DFT results

DFT (r2SCAN) run on NbAs [I41md] finished: mean absorption cross section per unit volume of a small sphere in water at wavelengths from 400 to 700 nm = 10.7 μm² per μm³
perturbation theory (r²SCAN) run on Mg6As3P [P-3m1], temperature: 900, bands: hse06, carriers: electrons, doping: 19 finished: optical dielectric constant (AMSET input) = 8.6
DFT (r2SCAN) run on orthorhombic yttrium fluoride finished: electronic part of the relative permittivity at the r²SCAN level = 2.57; vs experiment: electronic permittivity 2.453 (along c, 295 K, polarized infrared reflectance)
Meep, on r²SCAN+rVV10 with the gap of HSE06 run on Ba2OSe [#59] finished: extinction ratio of the wire grid at 193 nm = 41.5 dB, WGP transmission T (λ = 193 nm) = 27 %
DFT (r2SCAN) run on Dy3Cu3Sb4 [I-43d] finished: bulk modulus K = 84 GPa
DFT-PBEsol run on InSnS2 [#166] finished: calculated density = 5.44 g/cm^3, electronic DOS g(E_F) = 0.49 per eV per atom
r²SCAN+U run on CoTiTa2O8 [#65] finished: bulk modulus K = 214 GPa
DFT (r2SCAN) run on Mn4GaS5 [#87] finished: G-modulus = 45 GPa, elastic modulus = 114 GPa